Computed values

| Compound | Symmetry | Case | Theory | Result | measured |
|---|---|---|---|---|---|
| B3 aluminum arsenide | - | - | r2SCAN | κ$_{ph}$,a (300 K, r2SCAN BTE) 101.93 W/(m·K); κ$_L$ along b at 300 K (r2SCAN, phonon BTE) 101.93 W/(m·K); κ$_L$,c(300 K) from DFT (r2SCAN) + phonon BTE 101.93 W/(m·K); r2SCAN BTE mean free path Λ$_{50}$ at 50% thermal conductivity accumulation at 300 K 413.2 nm; Tr(κ$_L$)/3 of the isotopically pure material at 300 K (BTE, r2SCAN functional) 101.93 W/(m·K); 4ph share of heat-carrying phonon scattering at T = 300 K in r2SCAN 17.9 % | thermal conductivity 91 W/(m K) (300 K, handbook value), thermal conductivity 0.8 W/(cm K), or 80 W/(m K) (zincblende) |
| L12 InMg$_3$ | - | - | r2SCAN, from the Fermi surface | mean free-carrier plasma frequency ω$_{pl}$ 7.79 eV | - |
| ordered Cd$_{0.2}$Zn$_{0.8}$Te | P3m1, No. 156 | - | AMSET without the carriers' screening of phonons (r2SCAN's bands fitted to HSE06's, with spin-orbit coupling) | Fröhlich scattering fraction for electrons in the impurity-free crystal at 600 K 95 %; thermoelectric power factor (PF) anisotropy ratio, best/worst axis, with electron doping optimised for the best axis (AMSET, T = 600 K) 35.7; peak n-type thermoelectric power factor S²σ at 600 K along the most favorable axis, from AMSET 5.7 μW/(cm K²); AMSET n-type conductivity at 600 K for n = 10¹⁹ cm⁻³ 206 S/cm; electron mobility at n = 10¹⁹ cm⁻³ and 600 K (AMSET) 129 cm2/V·s | - |
| Zn$_5$V$_4$ | I4/mmm, No. 139 | - | r2SCAN | bulk modulus 113 GPa | - |
| Ag2CdGeTe2Se2 | C2 | - | r2SCAN | r2SCAN electron-phonon coupling constant λ at a doping of 0.1 holes per atom 0.40; logarithmic average frequency of the Eliashberg function α²F(ω) from r2SCAN with 0.1 doped holes per atom 5.9 meV; T$_c$ (anisotropic, r2SCAN, 0.1 holes/atom) 0.2 K; r2SCAN T$_c$ for p-type doping of 0.1 holes per atom 0.2 K | - |
| In$_2$RhEu | Cmcm, No. 63 | - | r2SCAN | magnetic moment per atom 1.73 Bohr magnetons per atom | - |
| antiperovskite Ti3InC | Pm-3m | - | r2SCAN | volume per atom 15.2 Å³/atom | - |
| cryolite-type sodium hexafluorochromate(III) | - | - | r2SCAN+U | volume per atom 12.1 Å³/atom | volume 12.39 Å³/atom (diffraction) |
| AlZn$_2$CuTe$_4$ | I-4, No. 82 | - | r2SCAN+rVV10 | formation energy from the elements -0.47 eV atom⁻¹ | - |
| MnAs2O6 | P-31m | - | r2SCAN+U | formation energy from the elements -1.64 eV atom⁻¹ | - |
| Cu$_3$PSe$_2$S$_2$ | Pmn2$_1$, No. 31 | - | r2SCAN | hydrostatic charge constant (d$_h$) 0.3 pC/N; algebraically smallest principal piezoelectric strain constant under a polar-axis field -1.14 pC/N; maximum shear piezoelectric coefficient 2.5 pC/N; max. thickness-shear k² 0.2 % | - |
| scandium monotelluride | P6$_3$/mmc, No. 194 | (10-10)-oriented surface | r2SCAN | surface energy γ 0.56 J m-2 | - |